[AM05] Na2FBr (R-3m), fixed Na2FCl cell: calculated bandgap energy = 3.2 eV
[PBEsol] SnSiO4 (Cc), +2.4% uniaxial strain along [010], other dimensions held (remark: doubtful): reciprocal of the direction-averaged inverse hole effective mass = 4.149 mₑ
[PBE] YSc3AlN5 (R3m): bulk elastic modulus = 193 GPa
[LDA] CdCl2-type NiCl2 (R-3m), -1% biaxial strain in the (0001) plane: lowest q = 0 optical phonon frequency ν_opt (minus sign if imaginary) = 185.8 cm⁻¹
[PBE] BAlNSb (Pmm2): density of states within about 0.2 eV of the Fermi energy = 0.271 states/eV per atom, Fermi-surface average of vF = 6.717 10⁵ m/s
[PBEsol] Na2TaNbO6 (C2): heat of formation = -2.6 eV per atom
[PET-OMat-S (machine-learned potential)] L12 PdCu3 (Pm-3m), +2% biaxial strain in the (001) plane (remark: without LO-TO splitting): highest-frequency Γ mode without LO–TO splitting = 231 cm⁻¹
[PBE] WC (P63mc): heat of formation = 0.4 eV per atom [measured: WC (P-6m2): formation enthalpy = -40.1 kJ/mol (at 298 K, by combustion calorimetry)]
[PBE] ZnTe, +1.6% axial strain in the [001] direction: strain energy = 0.911 meV atom⁻¹, applied uniaxial stress (σ > 0 for tension) = 0.669 GPa
[MACE-MPA-0 (machine-learned potential)] ZnSiO3 (R32), -3% axial strain in the [0001] direction: average volume per atom = 9 A^3/atom [measured: unstrained ZnSiO3 (C2/c): volume = 11.05 Å³/atom (diffraction)]
[revTPSS] Hf2N2O (Cc) (remark: doubtful: it includes the strain energy of another functional's geometry): heat of formation = -2.2 eV per atom
[PBE] TaVO5 (Cm): ⟨d⟩ from the V site to its 6 NNs = 1.960 Å
[r2SCAN] SrSe2 (I4/mcm): average volume per atom = 28 A^3/atom
[PBE] defect chalcopyrite CdGa2Te4, +1.5% axial strain in the [001] direction: calculated minimum direct band gap = 1.018 eV
[LDA] alpha-Sn (Fd-3m): density of states within about 0.2 eV of the Fermi energy = 0.108 states/eV per atom, modulus of rigidity (Hill average) = 24.16 GPa, E_Hill = 61.63 GPa, c11 = 68.90 GPa, c12 = 34.21 GPa, c44 = 30.15 GPa [measured: C11 = 69 GPa (inelastic neutron scattering), C12 = 29 GPa (diamond), C44 = 32 GPa (inelastic neutron scattering data); Sn (I41/amd): shear modulus = 20 GPa; Sn (β, I41/amd): Young's modulus = 54 GPa]
[PBEsol] ordered Ta0.25Nb0.75S2 (P2/m): density of states within about 0.4 eV of the Fermi energy = 0.554 states/eV per atom
[PBEsol] FeNi2O3 (P-3m1), under biaxial strain of +0.8% in the (10-10) plane (remark: not the ground state): density of states within about 0.2 eV of the Fermi energy = 0.987 states/eV per atom, DOS spin polarization near EF = -36.16 %, maximum local spin moment = 3.501 μ_B, strain energy = 0.575 meV atom⁻¹, half-trace of the in-plane stress tensor (compression negative) = 1.264 GPa
[PBEsol] HfNbCN (P3m1): length of lattice vector a = 3.100 Å, c-axis length = 5.381 Å, D_calc = 11.03 g/cm³, average nearest-neighbor distance = 2.220 Å
[PBEsol] wurtzite AlSb (P63mc): D_calc = 4.212 g/cm³, average nearest-neighbor distance = 2.668 Å, length of lattice vector a = 4.349 Å, c-axis length = 7.162 Å, minimum pair distance r_min around Al sites = 2.668 Å [measured: AlSb (F-43m): density = 4.26 g/cm³ (300 K)]
[r2SCAN] wurtzite MgTe, under biaxial strain of +1% in the (0001) plane: average volume per atom = 34 A^3/atom [measured: unstrained MgTe (P63mc): volume = 32.42 Å³/atom (diffraction)]
[Stillinger-Weber (force field)] Cd2HgS3 (I-4m2): lowest q = 0 optical phonon frequency ν_opt (minus sign if imaginary) = 81.52 cm⁻¹
[PBEsol] BaPbSn2O6 (P4/mmm) (remark: without LO-TO splitting): highest-frequency Γ mode without LO–TO splitting = 717 cm⁻¹
[PBE] Ba2ScTaO6 (Pmm2): length of lattice vector a = 4.126 Å, b-axis length = 8.379 Å, c-axis length = 4.158 Å, D_calc = 6.892 g/cm³, average nearest-neighbor distance = 2.170 Å
[PBE+rVV10L] ordered Hf0.5Zr0.5Si0.5Ge0.5O4 (I-4m2): effective mass of electrons = 1.47 mₑ
[PW91] BaTi2SnO6 (P4/mmm): reciprocal of the direction-averaged inverse hole effective mass = 0.489 mₑ
[PBEsol] ordered In0.6Al0.4P (I-4m2), under biaxial strain of -1% in the (001) plane: effective mass of electrons = 0.16 mₑ
[LDA] ordered In0.5Ga0.5Bi (R3m), under biaxial strain of -0.8% in the (0001) plane: strain perpendicular to the (0001) plane = 0.584 %
[LDA] BAl5N5P (P3m1), +2.4% axial strain in the [0001] direction: reciprocal of the direction-averaged inverse hole effective mass = 0.393 mₑ, strain energy = 6.391 meV atom⁻¹, applied uniaxial stress (σ > 0 for tension) = 8.529 GPa
[SevenNet-l3i5 (machine-learned potential)] ordered AgTa0.5Nb0.5O3 (C2): average volume per atom = 17 A^3/atom
[PBEsol] cubic BaSnO3 (Pm-3m), started as Pm-3m: lowest q = 0 optical phonon frequency ν_opt (minus sign if imaginary) = 126.4 cm⁻¹
[PET-MAD-S 1.6 (machine-learned potential)] B3 ZnO, under biaxial strain of -1% in the (111) plane (remark: without LO-TO splitting): highest-frequency Γ mode without LO–TO splitting = 401 cm⁻¹ [measured: unstrained ZnO (P63mc): highest zone-centre phonon = 551.7 cm⁻¹ (single crystal, 10 K, inelastic neutron scattering)]
[PBE] NaLaTi2O6 (I-42m): heat of formation = -3.0 eV per atom